hybrid DFT (HSE06) gives IrSrBa<sub>3</sub>O<sub>6</sub> (space group R-3c) a calculated lowest direct bandgap of 1.38 eV.
hybrid DFT (HSE06) predicts that CsBrCl (space group I4/mmm) has a calculated lowest direct bandgap of 3.30 eV and a calculated energy gap including spin-orbit interaction of 3.29 eV.
DFT (r2SCAN) gives PtK<sub>2</sub>Cl<sub>4</sub>F<sub>2</sub> (space group I4/mmm) a calculated lowest direct bandgap of 2.12 eV and a calculated energy gap including spin-orbit interaction of 1.98 eV.
hybrid DFT (HSE06) predicts that W<sub>2</sub>TbLiO<sub>8</sub> (space group P2/c) (remark: 4f levels left out) has a calculated lowest direct bandgap of 5.20 eV, a calculated energy gap including spin-orbit interaction of 5.07 eV and a calculated direct band gap with SOC of 5.16 eV.
hybrid DFT (HSE06) predicts that Ba2PuO3 (space group Cmc21) has a calculated lowest direct bandgap of 1.21 eV.
hybrid DFT (HSE06) predicts that PtAt<sub>2</sub>Br<sub>2</sub> (space group Cmmm) has a calculated lowest direct bandgap of 0.89 eV, a calculated energy gap including spin-orbit interaction of 0.15 eV and a calculated direct band gap with SOC of 0.53 eV.
Experiment gives Mg0.5Zn0.5O (alloy, P63mc) a band gap of 4.5 eV (film). hybrid DFT (HSE06) predicts that ordered Mg<sub>0.5</sub>Zn<sub>0.5</sub>O (space group Pmc2<sub>1</sub>) has a calculated lowest direct bandgap of 3.86 eV and a calculated energy gap including spin-orbit interaction of 3.86 eV.
hybrid DFT (HSE06) predicts that melilite-type ZnBa<sub>2</sub>Ge<sub>2</sub>OS<sub>6</sub> has a calculated lowest direct bandgap of 3.36 eV and a calculated energy gap including spin-orbit interaction of 3.33 eV.
hybrid DFT (HSE06) gives Ba(C2H2O4)(C2O4)·2H2O (space group C2/c) a calculated lowest direct bandgap of 5.12 eV and a calculated energy gap including spin-orbit interaction of 5.08 eV.
hybrid DFT (HSE06) predicts that HgC4N2H4Br2 (space group Imma) has a calculated lowest direct bandgap of 3.16 eV, a calculated energy gap including spin-orbit interaction of 2.99 eV and a calculated direct band gap with SOC of 3.13 eV.
r2SCAN+U gives TlNiTeO6 (space group P42nm) a calculated lowest direct bandgap of 0.28 eV and a calculated energy gap including spin-orbit interaction of 0.20 eV.
DFT (r2SCAN) gives Cu<sub>2</sub>LuLaO<sub>2</sub>S<sub>2</sub> (space group P4mm) a calculated lowest direct bandgap of 1.70 eV.